Within PBEsol, InTi8 [I4/mmm, #139] is found to have a unit-cell edge length a of 8.867 Å, a cell length c of 3.908 Å, a density of 5.380 g cm⁻³, a mean nearest-neighbour (NN) spacing of 2.804 Å and an average distance d_avg from Ti to the 12 nearest atoms of 2.887 Å.
A P atom occupying a Se lattice site (4-fold site) in orthorhombic cupric selenide (1 out of 18) was studied in PBEsol, where its unit-cell edge length a equals 3.846 Å, its length of lattice vector b equals 7.004 Å, its cell length c equals 16.84 Å, its mean distance between the dopant and its 4 nearest neighbours equals 2.256 Å and its change in average atomic volume equals -0.694 %.
Within r2SCAN, NiSr2H5 [I4mm, #107] is found to have a unit-cell edge length a of 5.234 Å and a cell length c of 7.507 Å.
A Nb atom occupying a Sn lattice site (site 1 of 2) in PtSn2HfSe8 [P3m1, #156] (1 out of 6) was studied in r2SCAN+D3(BJ), where its unit-cell edge length a equals 3.775 Å, its cell length c equals 23.91 Å, its mean distance between the dopant and its 6 nearest neighbours equals 2.607 Å and its change in average atomic volume equals -0.668 %.
Pr2BiO2 [I4/mmm] was studied in PBEsol, where its unit-cell edge length a equals 3.944 Å, its cell length c equals 13.23 Å, its density equals 8.431 g cm⁻³, its mean nearest-neighbour (NN) spacing equals 2.536 Å and its smallest interatomic separation equals 2.291 Å. Measurements on it find a = 4.014 Å (powder).
Ga2PdY3Mg3 [P31m, #157] was studied in r2SCAN, where its unit-cell edge length a equals 7.339 Å and its cell length c equals 4.296 Å.
Within r2SCAN, CoTiGe [P31m, #157] (remark: doubtful: the run may have ended in a false, metastable or unconverged electronic or spin state) is found to have a unit-cell edge length a of 6.203 Å and a cell length c of 3.664 Å.
Within HSE06, a Pb atom occupying a Bi lattice site in NbBiMnO5 [P1, #1] (1 out of 4) is found to have a unit-cell edge length a of 5.407 Å, a length of lattice vector b of 7.201 Å, a cell length c of 7.331 Å, a mean distance between the dopant and its 5 nearest neighbours of 2.450 Å and a change in average atomic volume of 0.061 %.
A Pb atom occupying an Al lattice site (site 2 of 3) in Al4AgAu3La2 [C222, #21] (1 out of 12) was studied in r2SCAN, where its unit-cell edge length a equals 6.343 Å, its length of lattice vector b equals 6.332 Å, its cell length c equals 10.61 Å, its mean distance between the dopant and its 4 nearest neighbours equals 2.811 Å and its change in average atomic volume equals 2.017 %.
Within r2SCAN, Co2SrO3 [Cmmm, #65] (remark: doubtful: the cells may be in different spin or electronic states, so their differences needn't come from the stated change) is found to have a unit-cell edge length a of 3.852 Å.
A film, in (110) orientation, of InAgPtSc (thickness t ≈ 12 Å) was studied in PBEsol, where its unit-cell edge length a equals 4.652 Å, its length of lattice vector b equals 6.579 Å, its mean nearest-neighbour (NN) spacing equals 2.775 Å and its height difference Δz between the highest and lowest atoms equals 9.516 Å.
Within r2SCAN, RuMo3 [Pm-3n, #223] is found to have a unit-cell edge length a of 4.958 Å.
A Nb atom occupying a Hf lattice site in HfAg2Rb2S4 [C222, #21] (1 out of 4) was studied in HSE06, where its unit-cell edge length a equals 6.136 Å, its length of lattice vector b equals 13.62 Å, its cell length c equals 6.103 Å, its mean distance between the dopant and its 4 nearest neighbours equals 2.356 Å and its change in average atomic volume equals -0.333 %.
Within PBEsol, Pd3Rh [I4/mmm, #139] is found to have a unit-cell edge length a of 3.855 Å, a cell length c of 7.699 Å, a density of 12.26 g cm⁻³, a mean nearest-neighbour (NN) spacing of 2.724 Å and a smallest interatomic separation of 2.724 Å.
A Si atom occupying a Ni lattice site in D011 nickel trialuminide (1 out of 8) was studied in r2SCAN, where its unit-cell edge length a equals 6.510 Å, its length of lattice vector b equals 7.411 Å, its cell length c equals 4.845 Å, its mean distance between the dopant and its 9 nearest neighbours equals 2.605 Å and its change in average atomic volume equals 2.031 %.
Cu2GeTe3 [Cc] was studied in r2SCAN, where its unit-cell edge length a equals 7.312 Å, its length of lattice vector b equals 12.69 Å and its cell length c equals 7.353 Å.
germanium(IV) selenide [C2/m, #12] was studied in r2SCAN+D3(BJ) (remark: doubtful: a label or description may not fit the structure that was computed), where its unit-cell edge length a equals 11.10 Å, its length of lattice vector b equals 6.134 Å and its cell length c equals 6.214 Å.
Zn3Pt4ScSr2 [P-4m2, #115] was studied in r2SCAN, where its unit-cell edge length a equals 4.242 Å and its cell length c equals 11.20 Å.
Al3GaInSb5 [P1, #1] was studied in r2SCAN, where its unit-cell edge length a equals 4.413 Å, its length of lattice vector b equals 6.252 Å and its cell length c equals 11.68 Å.
An Y atom occupying a Ti lattice site in cubic dititanium carbide (12.5% Y doping) was studied in r2SCAN, where its unit-cell edge length a equals 8.827 Å, its mean distance between the dopant and its 3 nearest neighbours equals 2.407 Å and its change in average atomic volume equals 7.348 %.
Within HSE06, Cd4SSe2Te [I-42m] is found to have a unit-cell edge length a of 6.188 Å, a cell length c of 12.33 Å, a density of 5.398 g cm⁻³, a mean nearest-neighbour (NN) spacing of 2.620 Å and a smallest interatomic separation of 2.561 Å.
Within r2SCAN, a Cu atom occupying a Ni lattice site (3-fold site) in Ni3NbTi4Ge4 [Pm, #6] (1 out of 6) is found to have a unit-cell edge length a of 6.481 Å, a length of lattice vector b of 3.643 Å, a cell length c of 7.471 Å, a mean distance between the dopant and its 3 nearest neighbours of 2.454 Å and a change in average atomic volume of 0.561 %.
An Ag atom occupying a Cu lattice site (5-fold site) in alpha-copper(II) orthovanadate [P-1, #2] (1 out of 6) was studied in r2SCAN, where its unit-cell edge length a equals 5.082 Å, its length of lattice vector b equals 5.542 Å, its cell length c equals 6.561 Å, its mean distance between the dopant and its 5 nearest neighbours equals 2.197 Å and its change in average atomic volume equals 3.993 %.
ZnCd3S4 [P-4m2, #115] was studied in r2SCAN, where its unit-cell edge length a equals 4.049 Å and its cell length c equals 11.62 Å.
Ti4TaC4 [I4/m] was studied in r2SCAN, where its unit-cell edge length a equals 6.917 Å and its cell length c equals 4.304 Å.
HgCdMg2Se4 [Cm, #8] was studied in HSE06, where its unit-cell edge length a equals 14.21 Å, its length of lattice vector b equals 4.297 Å, its cell length c equals 7.387 Å, its density equals 5.069 g cm⁻³, its mean nearest-neighbour (NN) spacing equals 2.599 Å and its conventional-cell β equals 100.2 °.
Within HSE06, Al2BaS2Se2 [Cccm, #66] is found to have a unit-cell edge length a of 6.086 Å, a length of lattice vector b of 11.31 Å and a cell length c of 11.24 Å.
Within r2SCAN, a Re atom occupying a Mn lattice site in MnK2Cl4Br2 [I4/mmm, #139] (1 out of 4) is found to have a unit-cell edge length a of 7.012 Å, a cell length c of 10.04 Å, a mean distance between the dopant and its 6 nearest neighbours of 2.414 Å and a change in average atomic volume of 1.264 %.
Within r2SCAN, a Ga atom occupying a Zn lattice site in ZnCuY2As2O2 [P-4m2, #115] (1 out of 4) is found to have a unit-cell edge length a of 3.875 Å, a cell length c of 8.962 Å, a mean distance between the dopant and its 8 nearest neighbours of 2.641 Å and a change in average atomic volume of 0.168 %.
A Be atom occupying a Cd lattice site in chalcopyrite cadmium silicon diphosphide (1 out of 8) was studied in PBEsol, where its unit-cell edge length a equals 5.570 Å, its cell length c equals 10.50 Å, its mean distance between the dopant and its 4 nearest neighbours equals 2.285 Å and its change in average atomic volume equals -2.644 %.
Within PBEsol, a (10-10) film of Ca2Ag (about 7 Å thick) is found to have a unit-cell edge length a of 4.576 Å, a length of lattice vector b of 8.164 Å, a mean nearest-neighbour (NN) spacing of 3.023 Å and a height difference Δz between the highest and lowest atoms of 5.565 Å.
Within r2SCAN, an As atom occupying a Ge lattice site in PdGeS [Pca21, #29] (1 out of 8) is found to have a unit-cell edge length a of 5.920 Å, a length of lattice vector b of 5.972 Å, a cell length c of 5.891 Å, a mean distance between the dopant and its 4 nearest neighbours of 2.430 Å and a change in average atomic volume of 0.566 %.